Simulation summary

Hf2Rh2Zn [Immm]
functional: DFT-PBEsol
formation energy from the elements: -0.66 eV per atom

Sc2OsNi [P4/mmm]
functional: RPA@r2SCAN
formation energy from the elements: -0.47 eV per atom

Mn7Pb [Fm-3m]
functional: DFT (LDA)
remark: doubtful: it includes the strain energy of another functional's geometry
formation energy from the elements: 1.17 eV per atom

Mg3Nb2O8 [C2/m]
functional: SevenNet-l3i5 (machine-learned potential)
formation energy from the elements: -2.65 eV per atom

VRuCoSi3 [Pmm2]
functional: r2SCAN+rVV10
formation energy from the elements: -0.37 eV per atom

AgHg2InSe4 [P1]
functional: DFT-r2SCAN
formation energy from the elements: -0.38 eV per atom

Ta2NbMo5 [I4/mmm]
functional: DFT-PBEsol
formation energy from the elements: -0.15 eV per atom

ordered Sn0.2Ge0.4Si0.4 [Imm2]
functional: DFT-PBEsol
formation energy from the elements: 0.08 eV per atom

Fe2NiRhGe8 [Immm]
functional: SevenNet-l3i5 (machine-learned potential)
formation energy from the elements: -0.09 eV per atom

HfPd3 [Pm-3m]
functional: MACE-MPA-0 (machine-learned potential)
formation energy from the elements: -0.87 eV per atom
observed: HfPd3 (P63/mmc): formation enthalpy = -354 kJ/mol, or -0.9172 eV/atom (powder, direct synthesis calorimetry)

Mg3Lu4Al [P4/mmm]
functional: SCAN
remark: doubtful: it includes the strain energy of another functional's geometry
formation energy from the elements: -0.14 eV per atom

Hf2ZnC [P63/mmc]
functional: DFT (LDA)
remark: doubtful: it includes the strain energy of another functional's geometry
formation energy from the elements: -0.56 eV per atom

Ni2AgS4 [Fd-3m]
functional: SevenNet-0 (machine-learned potential)
formation energy from the elements: -0.21 eV per atom

W2CoPtSi2 [R-3m]
functional: MS-PBEl
remark: doubtful: it includes the strain energy of another functional's geometry
formation energy from the elements: 0.32 eV per atom

PbZn2Se2Te [Immm]
functional: DFT-PBEsol
formation energy from the elements: -0.30 eV per atom

Hf3AlC [Cmcm]
functional: r2SCAN+SOC
remark: doubtful: it includes the strain energy of another functional's geometry
formation energy from the elements: -0.71 eV per atom

Na3FeO4 [I4/mmm]
functional: DFT-PBEsol
remark: not the ground state
formation energy from the elements: -1.24 eV per atom

CsTlCl3 [Pm-3m]
functional: MACE-MPA-0 (machine-learned potential)
formation energy from the elements: -1.42 eV per atom

CoAgSn6 [R-3]
functional: DFT (LDA)
formation energy from the elements: 0.12 eV per atom

La2Ru2GaSi [P4mm]
functional: DFT-HSE06
formation energy from the elements: -0.79 eV per atom

V3WCo4Ge4 [Pm]
functional: MACE-MPA-0 (machine-learned potential)
formation energy from the elements: -0.24 eV per atom

GaAl2As3 [P3m1]
functional: DFT-r2SCAN
formation energy from the elements: -0.57 eV per atom

TiPd6Bi [P4/mmm]
functional: BEEF-vdW
formation energy from the elements: -0.41 eV per atom

Co2Cu [I4/mcm]
functional: DFT-PBEsol
formation energy from the elements: 0.42 eV per atom